{"compound": "Be2H7O8P3", "space_group": "P1, No. 1", "method": "PBE", "enthalpy of formation [eV per atom]": -1.47}
{"compound": "lithium manganese(III) oxide", "space_group": "Imma, No. 74", "method": "r2SCAN+U", "enthalpy of formation [eV per atom]": -2.11, "measured": "LiMnO2 (Pmmn): formation enthalpy -839.4 kJ/mol (powder, 300 K)"}